Computed values

Q: What does HSE06@PBE give for the (010) surface of Zn3S2Se in Cc (17.2 Å film)?
A: The calculated Eg is 3.38 eV.

Q: What does DFT (LDA) give for WSSe in R3m, #160?
A: The calculated Eg is 0.77 eV.
Measurements on WSSe (R3m) find an optical gap of 1.84 eV (film, 1 layer, photoluminescence band centre).

Task: estimate the optB86b-vdW result for the (111) facet of bcc wolfram (7.3 Å thick).
Answer: calculated Eg 0.00 eV
Experiment gives bulk W (Im-3m) a band gap of 0 eV (a metal, no gap).

Task: estimate the PBE0@PBE result for the (010) facet of ordered Mg0.25Cd0.5Zn0.25Te in Cm, #8 (4.6 Å thick).
Answer: calculated Eg 3.62 eV

Task: estimate the r2SCAN+rVV10 result for In3Al2As2P3 in Cm.
Answer: calculated Eg 1.21 eV

Task: estimate the HSE06@PBE result for the (010) facet of In2Al2BAs5 in Cm, #8 (4.0 Å thick).
Answer: calculated Eg 2.21 eV

Task: estimate the HSE06+D3(BJ) result for a 2D slab of rhombohedral antimony(III) selenide (layer count 3).
Answer: calculated Eg 0.34 eV
Experiment gives bulk Sb2Se3 (phase not stated) a band gap of 1.2 eV (direct, approximate).

Task: estimate the DFT-PBEsol result for scandium orthoaluminate in Imma, #74.
Answer: calculated Eg 3.49 eV

Task: estimate the MS2 result for ZrInC2 in P2/m, #10.
Answer: calculated Eg 0.00 eV

Q: What does DFT (r2SCAN) give for the (100) surface of RhGe in Pnma (11.3 Å film)?
A: The calculated Eg is 0.00 eV.
As measured, bulk RhGe (Pnma) has a band gap of 0 eV (a metal, no gap).

Q: What does DFT (LDA) give for the (0001) surface of hexagonal Na3Bi in P63/mmc (4.8 Å film)?
A: The calculated Eg is 0.28 eV.
Measurements on Na3Bi (P63/mmc) find a band gap of 0.3 eV (film, 2 layers, 5 K, scanning tunnelling spectroscopy).

Task: estimate the DFT-PBEsol result for ordered SbSn0.75Ge1.25 in P2, #3.
Answer: calculated Eg 0.00 eV